DFT results

[SCAN] CsCl-type TmZn: lattice constant a = 3.472 Å [experimental value: a = 3.51 Å]
[PET-OMat (a learned potential that was trained on PBE), at its own relaxed structure and not DFT's] AlB2-type CrB₂ (#191): volume = 7.6 Å³ per atom [experimental value: volume 7.82 Å³/atom (diffraction)]